crystal & symmetry & system & method & result & expt. \\
\hline
C₁₈H₁₈Br₂N₂O₂ & P-1 & P = 1 GPa & r2SCAN+D3(BJ) & lattice constant a 4.924 Å; lattice constant c 10.22 Å; density 1.911 g/cm³; mean distance to the nearest neighbour 1.160 Å; shortest distance from Br to its first shell of neighbours 1.901 Å; longest distance from Br to its first shell of neighbours 1.901 Å & C18H18Br2N2O2 (P-1): a = 4.946, b = 8.66, c = 10.729 Å (single crystal, 296 K, single-crystal X-ray diffraction, on the paper's own axes) \\
Cu₂SnBi & P-3m1 & P-3m1 site ordering, fraction of unlike pairs = 50% & r²SCAN & lattice constant a 4.255 Å; lattice constant c 10.22 Å; density 9.425 g/cm³; mean distance to the nearest neighbour 2.637 Å & - \\